First-principles data

Task: estimate the SevenNet-l3i5 (machine-learned potential) result for hexagonal InY2 (P63/mmc).
Answer: V/N 29 Å³ per atom
In experiments on it, the volume is 28.26 Å³/atom (diffraction).